Formula, Symmetry, Case, Theory, Remark, Result, experimental value
half-Heusler TaFeSb, F-43m, -, GGA-PBEsol, -, hole eff. mass (directional harmonic avg.) 0.927 m₀; isotropic shear modulus μ (Hill approximation) 95.72 GPa; modulus of elasticity (Hill average) 246.4 GPa; elastic stiffness coefficient c11 356.9 GPa; elastic stiffness coefficient c12 111.1 GPa, -
Ba4Cl5F3, P-43m, -, DFT-LDA, doubtful, hole eff. mass (directional harmonic avg.) 1.561 m₀, -
cesium auride (CsAu), Pm-3m, -, RPBE+D3, -, hole eff. mass (directional harmonic avg.) 0.314 m₀, -
ordered Na1.75Li0.25S, P-43m, -, DFT-LDA, doubtful, hole eff. mass (directional harmonic avg.) 0.914 m₀, -
rhombohedral copper scandium oxide, -, -, WC, doubtful, hole eff. mass (directional harmonic avg.) 0.902 m₀, -
MgGeN2, R-3m, -, r2SCAN meta-GGA, -, hole eff. mass (directional harmonic avg.) 0.684 m₀, -
Ga2AlN3, I-4m2, -, TASK, -, hole eff. mass (directional harmonic avg.) 0.495 m₀, -
AlBN2, R3m, -1.5% isotropic strain within the (0001) plane, MS2, -, hole eff. mass (directional harmonic avg.) 0.863 m₀; strain-induced change in total energy 7.530 meV atom⁻¹; mean biaxial stress (tension positive) -9.977 GPa, -
ferroelectric lithium niobate, R3c, at 4 GPa, LAK, -, hole eff. mass (directional harmonic avg.) 1.791 m₀, -
aluminum nitride (AlN), -, +0.5% isotropic strain within the (10-10) plane, PBE+D4, -, hole eff. mass (directional harmonic avg.) 0.667 m₀; strain-induced change in total energy 0.614 meV atom⁻¹; mean biaxial stress (tension positive) 2.001 GPa, -
ordered InSe0.5S0.5, R3m, -, rev-vdW-DF2, -, hole eff. mass (directional harmonic avg.) 0.216 m₀; isotropic shear modulus μ (Hill approximation) 15.42 GPa; modulus of elasticity (Hill average) 38.89 GPa; elastic stiffness coefficient c11 67.74 GPa; elastic stiffness coefficient c12 21.63 GPa, -
2H-Si0.5Ge0.5, -, -2.4% isotropic strain within the (0001) plane, GGA-PBE, -, hole eff. mass (directional harmonic avg.) 0.190 m₀, -
zinc silicon nitride (ZnSiN2), R-3m, -, GGA-PBE, -, hole eff. mass (directional harmonic avg.) 0.677 m₀, -
CaCN2, R-3m, -, r2SCAN meta-GGA, -, hole eff. mass (directional harmonic avg.) 0.871 m₀, -
frankdicksonite (barium fluoride), -, -, optB88-vdW, doubtful, hole eff. mass (directional harmonic avg.) 4.006 m₀, -
zinc-blende GaP, F-43m, at 1 GPa, GGA-PBEsol, -, hole eff. mass (directional harmonic avg.) 0.210 m₀; isotropic shear modulus μ (Hill approximation) 53.48 GPa; modulus of elasticity (Hill average) 133.8 GPa; elastic stiffness coefficient c11 138.9 GPa; elastic stiffness coefficient c12 64.61 GPa, "GaP (F-43m) at ambient pressure: hole mass 0.6 m_e (single value), shear modulus 55.3 GPa (isotropic average of measured elastic constants), Young's modulus 140 GPa, C12 62.53 GPa (single crystal, 300 K); GaP (cubic, F-43m) at ambient pressure: C11 142 GPa (single crystal, 298 K)"